According to DFT (PBEsol), CoRh2O4 in Fd-3m (-1% isotropic strain within the (001) plane) has a magnetization M of 0.00 μB/atom.

At the DFT (PBE) level, Bi2TaSbO8 in Immm shows an atomic volume of 14.7 Å³ per atom.

At the DFT-LDA level, a sheet of Cu2WS2Se2 (remark: doubtful) shows an electron affinity (EA) of 4.42 eV.

According to MACE-MPA-0 (machine-learned potential), LaFeSc2O6 in I-42m (remark: not the ground state) has an atomic volume of 12.4 Å³ per atom.

At the DFT (PBE) level, CuAuTe2 in R-3m shows an atomic volume of 22.6 Å³ per atom.

At the PET-MAD-S 1.6 (machine-learned potential) level, Pb2ZrTiO6 in P4mm (-2% uniaxial strain along [110]) shows an atomic volume of 13.6 Å³ per atom.

According to HSE06@PBE, GaAl2N3 in Cmc2_1 (-0.8% isotropic strain within the (001) plane) has a theoretical bandgap energy of 4.78 eV. Experimentally, GaAl2N3 (alloy, P63mc) has a band gap of 4.87 eV (film, optical transmittance and reflectance).

At the DFT (PBEsol) level, HgZn4S5 in R3m (remark: doubtful: it includes the strain energy of another functional's geometry) shows an E_f of -0.66 eV/atom.

At the vdW-DF2 level, Mo2Pt3Pd in Pmm2 (+1% biaxial strain in the (001) plane) shows an electronic DOS in a window of about ±0.2 eV centered on the Fermi energy of 0.778 states/eV per atom, an energy difference ΔE with respect to the unstrained lattice of 4.132 meV atom⁻¹ and a mean in-plane stress (negative in compression) of 3.713 GPa.

At the PBE+D3(BJ) level, pyrite-type RhSe2 in Pa-3 shows an electronic DOS in a window of about ±0.4 eV centered on the Fermi energy of 0.666 states/eV per atom.

At the DFT (PBEsol) level, gamma′-Fe3NiN (under 4.5 GPa pressure) shows an electronic DOS g(EF) of 1.331 states/eV per atom, an electron spin polarization in an energy window around EF of -43.03 % and a maximum local spin moment of 1.838 μB.

At the MACE-MPA-0 (machine-learned potential) level, TiNb2N3 in P-3m1 shows a Hill shear modulus of 112.8 GPa, an E_Hill of 300.6 GPa, an elastic stiffness coefficient c11 of 470.3 GPa, an elastic stiffness coefficient c12 of 198.8 GPa, an elastic stiffness coefficient c13 of 258.5 GPa and an elastic stiffness coefficient c33 of 337.6 GPa.